First-principles data

Pt$_2$AgB (platinum silver boride) in Cmmm
functional: HSE06
formation energy: -0.12 eV atom⁻¹

Ti$_3$S$_2$Se$_4$ in P-3m1
functional: TM
remark: doubtful: it includes the strain energy of another functional's geometry
formation energy: -1.26 eV atom⁻¹

Hf-Ni-Al compound Hf$_6$NiAl$_2$ in P-62m
functional: WC
remark: doubtful: it includes the strain energy of another functional's geometry
formation energy: -0.34 eV atom⁻¹

Hf$_3$TiCN$_3$ in Immm
functional: r2SCAN+SOC
formation energy: -1.73 eV atom⁻¹

Li$_3$TaSSe$_3$ in R3m
functional: HSE06
remark: doubtful: it includes the strain energy of another functional's geometry
formation energy: -1.20 eV atom⁻¹

MgCu$_2$SiS$_2$Te$_2$ in C2
functional: optB88-vdW
formation energy: -0.50 eV atom⁻¹

K$_3$Na$_3$Sb$_2$AsH$_3$ in R3
functional: r2SCAN
formation energy: -0.40 eV atom⁻¹

Ti$_8$Si$_5$C in I-4
functional: PBEsol
formation energy: -0.66 eV atom⁻¹

In$_2$Ga$_4$AlP$_7$ (indium gallium aluminum phosphide) in Imm2
functional: BEEF-vdW
remark: doubtful: it includes the strain energy of another functional's geometry
formation energy: -0.38 eV atom⁻¹

LiHfIrGe in F-43m
functional: LDA
formation energy: -0.78 eV atom⁻¹

K$_2$Mg$_3$SnP$_4$ (potassium magnesium tin phosphide) in C222
functional: optB88-vdW
remark: doubtful: it includes the strain energy of another functional's geometry
formation energy: -0.60 eV atom⁻¹

RbPbSbBr4Cl2 in C2
functional: LDA
remark: doubtful: it relaxed to a cell whose proportions differ from the given one's by over 8%
formation energy: -1.29 eV atom⁻¹

RuWO$_5$ (ruthenium tungsten oxide) in Amm2
functional: r2SCAN
formation energy: -1.69 eV atom⁻¹

ordered In$_{0.5}$Ga$_{0.5}$P$_{0.5}$Sb$_{0.5}$ in R3m
functional: MACE-MPA-0 (machine-learned potential)
formation energy: -0.15 eV atom⁻¹

Al$_2$NP in P3m1
functional: vdW-DF2
formation energy: -0.99 eV atom⁻¹

Mg-Sc-Fe-Co compound Mg$_2$Sc$_6$FeCo$_3$ in I4mm
functional: r2SCAN
formation energy: -0.20 eV atom⁻¹

HgBe4Se4Te in Imm2
functional: PBEsol
formation energy: -0.54 eV atom⁻¹

Ba-Pd-Ni-Al compound BaPdNiAl in R3m
functional: HSE06
formation energy: -0.56 eV atom⁻¹

full-Heusler TiNi$_2$In
functional: OFR2
formation energy: -0.38 eV atom⁻¹
experimental value: formation enthalpy -114 kJ/mol, or -0.295 eV per atom (by high-temperature direct reaction calorimetry)

Be$_2$Cd$_2$ZnTe$_5$ (beryllium cadmium zinc telluride) in R3m
functional: PET-OMat-S+D3(BJ) (machine-learned potential)
formation energy: -0.27 eV atom⁻¹

Mg2MnHf3Ir6 in Immm
functional: LDA
remark: doubtful: it includes the strain energy of another functional's geometry
formation energy: -0.69 eV atom⁻¹

ordered Zn$_{0.5}$Cd$_{0.5}$Se$_{0.25}$Te$_{0.75}$ in Amm2
functional: LDA
formation energy: -0.31 eV atom⁻¹

LaScCS in R3m
functional: HSE06
formation energy: -1.30 eV atom⁻¹

Ca$_3$CoC$_4$ (calcium cobalt carbide) in C2/m
functional: PBEsol
formation energy: -0.09 eV atom⁻¹